DFT results

Compound; Space group; Functional; Remark; Result; measured
Fe2BP3O12; P63/m; r2SCAN+D4; -; m_spin(Fe) 3.92 μ_B; -
marcasite-type FeSe2; -; r2SCAN0; -; m_spin(Fe) 0.00 μ_B; -
PrFe4P12; Im-3; RPBE; 4f moments left out; m_spin(Fe) 0.00 μ_B; -
siderite (FeCO3); R-3c; PBE+U; -; m_spin(Fe) 3.48 μ_B; ordered moment 5 μB (calcite type, for Fe, neutron diffraction)
magnetoplumbite (PbFe12O19); -; BLYP; -; "m_spin(Fe) 3.56 μ_B; m_spin(O) 0.42 μ_B"; -
Fe2TiO4; Imma; PBE+U; -; m_spin(Fe) 3.40 μ_B; Fe2TiO4 (phase not stated): ordered moment 4.2 μB (for Fe, 4.2 K)
calcite-type FeBO3; R-3c; RPBE; -; m_spin(Fe) 3.79 μ_B; ordered moment 4.7 μB (for Fe, at 77 K)
FeSb2O4; No. 135; vdW-DF3-opt2; -; m_spin(Fe) 3.38 μ_B; ordered moment 3.8 μB (for Fe, 4.2 K)
RbFeMo2O8; No. 164; r2SCAN+U; -; m_spin(Fe) 4.05 μ_B; RbFeMo2O8 (P-3): ordered moment 3.9 μB (for Fe, 2 K, neutron diffraction)
Fe2Ge3; P-4c2; BLYP; -; m_spin(Fe) 0.89 μ_B; -
naquite (FeSi); -; r2SCAN+D4; -; m_spin(Fe) 0.10 μ_B; -
L12 FePt3; No. 221; PBE0; -; "m_spin(Fe) 3.87 μ_B; m_spin(Pt) 0.59 μ_B"; ordered moment 3.3 μB (for Fe, in the phase with alternating ferromagnetic (110) sheets, on a bulk sample)